AgCNS (Pnnm): calculated and measured properties

Volume. Calculations give 21.72 Å³/atom with HSE06 hybrid DFT, 19.57 Å³/atom with DFT (PBEsol), 21.74 Å³/atom with MACE-MPA-0 (machine-learned potential), 18.28 Å³/atom with DFT-LDA, 20.04 Å³/atom with r2SCAN meta-GGA, 19.26 Å³/atom with r2SCAN+D3(BJ)+SOC and 21.8 Å³/atom with PET-OMat-S (machine-learned potential). Experiment gives 20.16 Å³/atom (diffraction).